| formula | symmetry | system | experiment | theory | remark | result |
|---|---|---|---|---|---|---|
| HfSeTe | - | neutral tellurium vacancy defect in a sheet, supercell of 36 atoms at an in-plane biaxial strain of +2%, chemical potentials of the pure elements | - | PBE | doubtful: it includes the strain energy of another functional's geometry | E$_f$ 2.10 eV |
| monoclinic In$_2$AlGaAs$_3$Sb | Pm | - | - | MACE-MPA-0 (machine-learned potential) | - | formation energy -0.25 eV atom⁻¹ |
| Al3FeCo2Ni2 | I4mm | - | - | EAM (force field) | - | S-wave velocity of the polycrystalline material 2.801 km s⁻¹; elastic Debye temperature θ$_D$ 400.4 K |
| tetragonal HfTiN$_2$ | P4/mmm | (110)-oriented surface, film thickness 6.5 Å | - | LDA | - | work function φ 2.76 eV |
| Si6Ge5Sn | P3m1 | neutral Si vacancy (site 4 of 6), 36-atom cell, from the pure elements | - | r2SCAN | doubtful: it includes the strain energy of another functional's geometry | E$_f$ 3.41 eV |
| 15R-SiC | R3m | - | band gap 3.0 eV (15R, indirect) | WC | - | theoretical max. energy gap near E$_F$ 1.860 eV; theoretical energy gap between occupied and unoccupied states 1.860 eV |
| monoclinic BiSb$_3$Se$_6$ | Cm | - | - | GLLB-SC | - | effective mass of electrons 0.15 m_e |
| Mn$_3$Sn | - | film with its surfaces parallel to the (0001) planes, approximately 8 Å thick, with Ti on the outermost Mn sites | - | vdW-DF-C09 | doubtful | work function φ 4.16 eV |
| trigonal InGa$_3$TeSe$_3$ | P3m1 | neutral gallium vacancy defect (next to 1 Ga and 3 Se), biaxially strained by -0.75% in the (0001) plane (ordered-cell indices), supercell of 32 atoms | - | LDA | doubtful | net magnetic moment of the simulation cell (spin only) 0.322 μB; highest spin magnetic moment among all atomic sites 0.113 μB |
| trigonal TaVC | P-3m1 | vanadium-site zirconium, 1 in every 8 substituted | - | PBEsol | - | energy of substitution 0.37 eV |
| NiCuSe2S2 | P2/m | (110) surface, 11.6 Å film | - | PBEsol | - | near-Fermi-level density of states (DOS, window half-width ≈ 0.2 eV) 0.582 states/eV per atom |
| orthorhombic TaNbB$_2$ | Amm2 | - | - | PBEsol | - | near-Fermi-level density of states (DOS, window half-width ≈ 0.2 eV) 0.225 states/eV per atom; shear modulus (VRH average) 221.1 GPa; modulus of elasticity (Hill average) 529.8 GPa |
| rhombohedral C$_3$Si$_5$ | R3m | (11-20)-oriented surface, film thickness 6.4 Å | - | r2SCAN | - | work function φ 4.86 eV |
| trigonal CuSb$_2$AlTe$_5$ | P3m1 | neutral antimony vacancy defect (site 1 of 2), 36-atom supercell | - | PBE+D3(BJ) | doubtful: the average over energy may be far from the value at the Fermi level itself, and can even change the other way | near-Fermi-level density of states (DOS, window half-width ≈ 0.4 eV) 0.382 states/eV per atom |
| rhombohedral CdZnS$_2$ | R3m | (11-20)-oriented surface, film thickness 8.0 Å | - | HSE06@PBE | - | ionization potential 6.80 eV |
| WMo3N4 | P-3m1 | neutral W vacancy, 32-atom cell, from the pure elements | - | PET-MAD-S 1.6 (machine-learned potential) | - | E$_f$ -1.21 eV |
| monoclinic tantala (Ta$_2$O$_5$) | Cm | neutral oxygen vacancy defect (site 8 of 11), 42-atom host supercell, O-rich regime | - | MACE-MPA-0 (machine-learned potential) | - | E$_f$ 3.96 eV |
| trigonal Ba$_2$SrSn$_3$O$_9$ | P-3m1 | - | - | r2SCAN | - | ρ 6.861 g/cc; average nearest-neighbor distance ⟨d$_{NN}$⟩ 2.222 Å; a 5.819 Å; lattice constant c 7.119 Å; average distance from Ba to its 12 nearest neighbors 2.917 Å; average distance from Sr to its 12 nearest neighbors 2.891 Å |
| pyrite-type palladium diselenide | - | (001)-oriented surface, film thickness 9.4 Å | - | rev-vdW-DF2 | doubtful: it includes the strain energy of another functional's geometry | γ$_{surf}$ 0.48 J/m2 |
| orthorhombic caesium oxide (Cs$_2$O) | Pnnm | - | Cs2O (R-3m): volume 33.10 Å³/atom (diffraction) | PBEsol | - | volume 31.6 A^3/atom |
| tetragonal In$_4$GaAs$_2$Bi$_3$ | I-4m2 | - | - | r2SCAN | doubtful | near-Fermi-level density of states (DOS, window half-width ≈ 0.2 eV) 0.064 states/eV per atom |
| orthorhombic BaSr$_3$Zr$_2$O$_8$ | Amm2 | - | - | PBEsol | - | volume 15.6 A^3/atom |
| A-type lanthana | - | lanthanum-site cerium, 1 in every 12 substituted | undoped La2O3 (P-3m1): band gap 5.5 eV (optical edge) | HSE06 | doubtful | theoretical max. energy gap near E$_F$ 2.769 eV |
| rhombohedral SnGe$_3$ | R3m | (11-20)-oriented surface, H-passivated thin film, t = 8.3 Å | - | LDA | - | electron affinity 3.89 eV |